Computed values

When unstrained LiCu2P2 (I4/mmm) is measured, the volume is 14.43 Å³/atom (diffraction). We ran LDA on LiCu2P2 (I4/mmm) (-1.2% uniaxial strain along [001]) and found that its average volume per atom is 14 Å³ per atom.
We ran PBEsol on InGa6Sb7 (Imm2) and found that its average volume per atom is 29 Å³ per atom.